Computed values

crystal	space group	functional	result	observed
monoclinic B2 Na2 O10 Te1 Yb2	P21/c	DFT (r2SCAN)	maximum spin moment within an atomic sphere 0.94 Bohr magnetons; energy of the lowest competing magnetic order relative to the lowest altermagnetic order -1.0 meV per magnetic atom	-
tetragonal Fe3 Se4	I41	DFT (r2SCAN)	maximum spin moment within an atomic sphere 3.23 Bohr magnetons; average spin splitting in the highest 1 eV of occupied states 0.060 eV; average spin splitting in the lowest 1 eV of unoccupied states 0.030 eV	Fe3 Se4 (monoclinic Cr3S4 type, C2/m): ordered moment = 2.89 μB (powder, for Fe, 4.2 K, neutron diffraction)
orthorhombic Pd3 V2	Cmcm	DFT (r2SCAN)	maximum spin moment within an atomic sphere 1.58 Bohr magnetons; energy of the lowest competing magnetic order relative to the lowest altermagnetic order -67 meV per magnetic atom	-
CaY4	I4/m	DFT (r2SCAN)	maximum spin moment within an atomic sphere 0.35 Bohr magnetons	-
rhombohedral Ni1 Rh1 Sr2	R3m	r2SCAN+rVV10	maximum spin moment within an atomic sphere 0.20 Bohr magnetons	-
tetragonal As2 Bi1 Fe1 O8	I-4m2	r2SCAN+U	maximum spin moment within an atomic sphere 4.19 Bohr magnetons	-
hexagonal Al1 Mn3 Zr2	P63/mmc	DFT (r2SCAN)	maximum spin moment within an atomic sphere 3.38 Bohr magnetons; energy of the lowest competing magnetic order relative to the lowest altermagnetic order -56 meV per magnetic atom	-
tetragonal Co1 O6 Sr2 Y1	I4/mmm	r2SCAN+U	maximum spin moment within an atomic sphere 1.67 Bohr magnetons	-
hexagonal Cr3 Hf2 Si1	P63/mmc	DFT (r2SCAN)	maximum spin moment within an atomic sphere 1.81 Bohr magnetons	-
orthorhombic Co1 Cs2 Pt2 Se4	Fmmm	r2SCAN+rVV10	maximum spin moment within an atomic sphere 1.12 Bohr magnetons	-
tetragonal Ag1 Cu1 O4 P1	I-4	r2SCAN+U	maximum spin moment within an atomic sphere 0.71 Bohr magnetons	-
trigonal Li14 Mn2 Se9	P-3	DFT (r2SCAN)	maximum spin moment within an atomic sphere 4.23 Bohr magnetons	-
orthorhombic Sb2 Ti3 V3	Pmm2	DFT (r2SCAN)	maximum spin moment within an atomic sphere 1.61 Bohr magnetons	-
Cs3Sc2USe6	C2/m	r2SCAN+rVV10	maximum spin moment within an atomic sphere 2.62 Bohr magnetons	-
tetragonal Bi2 Fe1 O6 Zn1	P4mm	r2SCAN+U	maximum spin moment within an atomic sphere 3.37 Bohr magnetons	-
monoclinic Na2 Pu1 S4 Sc1	P2/m	DFT (r2SCAN)	maximum spin moment within an atomic sphere 4.68 Bohr magnetons	-
monoclinic Ni2 O14 P4 Si1	C2/c	r2SCAN+U	maximum spin moment within an atomic sphere 1.73 Bohr magnetons; average spin splitting in the highest 1 eV of occupied states 0.012 eV; average spin splitting in the lowest 1 eV of unoccupied states 0.005 eV; energy of the lowest competing magnetic order relative to the lowest altermagnetic order 0.0 meV per magnetic atom	-
hexagonal Cr1 Ir6 V1	P-6m2	DFT (r2SCAN)	maximum spin moment within an atomic sphere 1.94 Bohr magnetons	-
tetragonal Al2 Mn1 Rh1	P4/mmm	DFT (r2SCAN)	maximum spin moment within an atomic sphere 3.15 Bohr magnetons	-
RbGd2F7	Cmmm	DFT (r2SCAN)	maximum spin moment within an atomic sphere 6.85 Bohr magnetons	-
Sr4RuNbO8	Cmmm	DFT (r2SCAN)	maximum spin moment within an atomic sphere 0.60 Bohr magnetons	-
hexagonal Ni2 U1	P63/mmc	DFT (r2SCAN)	maximum spin moment within an atomic sphere 1.54 Bohr magnetons; energy of the lowest competing magnetic order relative to the lowest altermagnetic order -22 meV per magnetic atom	-
Mo3SeCl7	P3m1	r2SCAN+U+rVV10	maximum spin moment within an atomic sphere 2.21 Bohr magnetons	-
orthorhombic In1 Mn1 S3 Y1	Cmcm	DFT (r2SCAN)	maximum spin moment within an atomic sphere 3.98 Bohr magnetons	-
Sr3Sn2MoO9	C2/m	r2SCAN+U	maximum spin moment within an atomic sphere 1.08 Bohr magnetons	-
monoclinic Fe3 Ge4	C2/m	DFT (r2SCAN)	maximum spin moment within an atomic sphere 2.45 Bohr magnetons	-
orthorhombic Al10 Fe2 Yb1	Cmcm	DFT (r2SCAN)	maximum spin moment within an atomic sphere 1.04 Bohr magnetons; energy of the lowest competing magnetic order relative to the lowest altermagnetic order -4.9 meV per magnetic atom	-
triclinic Co(CH4N2S)2(SCN)2	P-1	r2SCAN+rVV10	maximum spin moment within an atomic sphere 2.41 Bohr magnetons	-
monoclinic C3 Ca2 Mn2	C2/m	DFT (r2SCAN)	maximum spin moment within an atomic sphere 1.30 Bohr magnetons	-
AgPtTeO6	C2/c	DFT (r2SCAN)	maximum spin moment within an atomic sphere 0.37 Bohr magnetons; average spin splitting in the highest 1 eV of occupied states 0.047 eV; average spin splitting in the lowest 1 eV of unoccupied states 0.034 eV; energy of the lowest competing magnetic order relative to the lowest altermagnetic order 1.1 meV per magnetic atom	-
orthorhombic Ga1 Sb1 Ti6	Amm2	DFT (r2SCAN)	maximum spin moment within an atomic sphere 0.73 Bohr magnetons	-
tetragonal Al4 V5 Zn1	P4/mmm	DFT (r2SCAN)	maximum spin moment within an atomic sphere 1.66 Bohr magnetons	-